Computed values

crystal	symmetry	system	functional	result	measured
Be8GeSi2As2Se7	Pmm2, No. 25	-	r2SCAN	lattice thermal conductivity in its best direction at 300 K by the Boltzmann equation in r2SCAN 62.29 W/(m K); rise in the lattice thermal conductivity in r2SCAN at 300 K with one isotope of each element 39.1 %	-
sillimanite (Al2SiO5)	Pnma	temperature: 300	r2SCAN	lattice thermal conductivity in its best direction at 300 K by the Boltzmann equation in r2SCAN 28.93 W/(m K); mean lattice thermal conductivity with one isotope of each element at 300 K by the Boltzmann equation in r2SCAN 19.02 W/(m K); share of the heat-carrying phonons' scattering that is by four-phonon collisions at 300 K by the Boltzmann equation in r2SCAN 7.9 %; free path beyond which half of the heat is carried at 300 K by the Boltzmann equation in r2SCAN 55.8 nm; lattice thermal conductivity along a at 300 K by the Boltzmann equation in r2SCAN 13.27 W/(m K); lattice thermal conductivity along b at 300 K by the Boltzmann equation in r2SCAN 14.16 W/(m K)	thermal conductivity 10.8 W/(m K) (polycrystal, 97% dense, 308 K, steady-state)